DFT results

According to CHGNet 0.3.0 (machine-learned potential), AlAs has a volume of 24 Å³ per atom. Measurements on it find a volume of 22.67 Å³/atom (diffraction).